{"compound": "PdPtIn2", "space_group": "#225", "method": "BEEF-vdW", "elastic tensor component C44 [GPa]": 39.93, "ν_VRH": 0.396}
{"compound": "SnGe3Si6", "space_group": "#160", "system": "biaxially strained by +2.4% in the (0001) plane", "method": "DFT (PBEsol)", "strain energy per atom [meV/atom]": 13.26, "⟨σ_∥⟩ (tension positive) [GPa]": 3.824}
{"compound": "Ta2ZnAl", "space_group": "#139", "system": "lattice fixed to that of Ta2AuAl", "method": "DFT-LDA", "density of states N(E) averaged over approximately E_F ± 0.2 eV [states/eV per atom]": 0.445}
{"compound": "SrZn2N2", "space_group": "P-3m1", "method": "TPSSh", "computed E_g^dir [eV]": 1.179, "observed": "band gap = 1.6 eV (powder)"}
{"compound": "HgGa2Se2", "space_group": "#166", "method": "DFT (PBEsol)", "remark": "doubtful: it relaxed to a cell whose proportions differ from the given one's by over 8%; without LO-TO splitting", "highest optical phonon frequency at Γ [1/cm]": 305}
{"compound": "YLu3Zn2In2", "space_group": "#107", "method": "DFT (PBEsol)", "longitudinal wave speed c_L in a polycrystal [km s⁻¹]": 3.656, "transverse wave speed c_T in a polycrystalline solid [km s⁻¹]": 2.037, "Debye temperature Θ_D from the average sound velocity [K]": 239.7}
{"compound": "dehydroxylated pyrophyllite (Al2Si4O11)", "space_group": "#2", "system": "-0.75% strain applied along the [010] axis", "method": "HSE06+D3(BJ)", "remark": "without LO-TO splitting", "highest optical phonon frequency at Γ [1/cm]": 1156}
{"compound": "Ag2Ga2SeSTe2", "space_group": "#5", "system": "biaxially strained by -0.5% in the (001) plane", "method": "MACE-MPA-0 (machine-learned potential)", "strain energy per atom [meV/atom]": 0.228, "⟨σ_∥⟩ (tension positive) [GPa]": -0.261}
{"compound": "CdSnO3", "space_group": "Cmcm", "method": "DFT (PBEsol)", "CBM effective mass [m_0]": 0.14}
{"compound": "PbSi7C2Ge6", "space_group": "Imm2", "method": "r2SCAN meta-GGA", "volume per atom [A^3/atom]": 18.9}
{"compound": "Cu3VSe3Te", "space_group": "R3m", "method": "optB88-vdW", "volume per atom [A^3/atom]": 23.4}
{"compound": "MgGa2", "space_group": "#155", "method": "DFT-LDA", "density of states N(E) averaged over approximately E_F ± 0.2 eV [states/eV per atom]": 0.329}